First-principles data

AlY7GeSi7O28 in P1; PBE0; density: 4.09 g cm⁻³; energy above the convex hull of competing phases: 49 meV atom⁻¹
YBi2O4I in P4/mmm; r2SCAN+rVV10; volume per atom: 18.2 Å³/atom; vs lab value: volume 18.14 Å³/atom (diffraction)
cubic barium metastannate; DFT-HSE06; calculated direct band gap: 2.93 eV; calculated E_g^SOC: 2.49 eV; vs lab value: smallest direct gap 3.57 eV (cubic perovskite, single crystal, 300 K, STEM-EELS), band gap 3.1 eV (perovskite)
ThU3C4 in Cmmm; DFT-r2SCAN; calculated band gap: 0.00 eV
LuAsO3 in Pnma; DFT-HSE06; calculated band gap: 3.92 eV
scheelite strontium tungsten oxide in I41/a, (001) surface; band alignment in G0W0 (on r2SCAN's bands); G0W0 ionization potential of the most stable surface: 8.84 eV; G0W0 electron affinity of the most stable surface: 1.79 eV
magnesium disulfate (MgS2O7) in P-1; DFT-r2SCAN; high-frequency dielectric constant ε_∞ (r2SCAN): 2.23
Cd2TeS in P-4m2; DFT-HSE06; net magnetic moment μ: 0.00 μ_B/atom
GaInPt2 in P-6m2; DFT-r2SCAN; shear modulus of elasticity: 34 GPa; tensile modulus: 93 GPa
MgGa3SnP5 in P1; DFT-r2SCAN; volume per atom: 22.0 Å³/atom
AgAlSeS in I212121; DFT-HSE06; calculated band gap: 2.71 eV
plutonyl(VI) sulfate (PuO2(SO4)) in C2/m; r2SCAN+rVV10; E_exfol: 11.0 meV/Å^2; E_exf (no vdW term): -0.60 meV/Å^2